| formula | symmetry | system | method | remark | ΔE_f [eV per atom] | experiment |
|---|---|---|---|---|---|---|
| WMo | Cmmm | - | PBEsol | doubtful: it includes the strain energy of another functional's geometry | 0.0 | - |
| Pb3Sn2Se3S2 | Cm | - | r2SCAN | - | -0.6 | - |
| β-Si3N4 | P63/m | - | PBEsol | - | -1.3 | formation enthalpy -828 kJ/mol (powder, 298.15 K, fluorine combustion calorimetry) |
| Pb2Ge2SeS2Te3 | Cm | - | PBEsol | doubtful: it includes the strain energy of another functional's geometry | -0.1 | - |
| W3GeSi5 | Fmm2 | - | PBE | doubtful: it includes the strain energy of another functional's geometry | -0.2 | - |
| MgZrN2 | R-3m | - | PBEsol | doubtful: it includes the strain energy of another functional's geometry | -1.7 | - |
| Sn4TeS5Se2 | - | atomically thin sheet | PBE | doubtful: it includes the strain energy of another functional's geometry | -0.2 | - |
| In3Ga3Se2Te4 | Cm | - | LDA | doubtful: it includes the strain energy of another functional's geometry | -0.4 | - |
| GaAl5As2P4 | Cm | - | PET-OMat-S (machine-learned potential) | - | -0.2 | - |
| TiSe | Pnma | - | PET-MAD-S 1.6 (machine-learned potential) | - | -1.3 | TiSe (phase not stated): formation enthalpy -222 kJ/mol, or -1.15 eV/atom (298.15 K, provisional value, uncertainty 42 kJ/mol, phase homogeneity range uncertain, calorimetry) |
| Cd5STe4 | Imm2 | - | PET-MAD-S 1.6 (machine-learned potential) | - | -0.6 | - |
| Al6P2NAs3 | P31m | - | PBE | - | -0.6 | - |
| Ca2ZrRuO6 | I4/m | - | r2SCAN | doubtful: it includes the strain energy of another functional's geometry | -2.8 | - |
| Sr2Pt3O8 | R-3m | - | SevenNet-0 (machine-learned potential) | - | -1.3 | - |
| GaInO3 | R-3 | - | PBEsol | doubtful: it includes the strain energy of another functional's geometry | -1.9 | - |
| Ga2AlAs3 | Pm | - | PBE+D3 | doubtful: it includes the strain energy of another functional's geometry | -0.4 | - |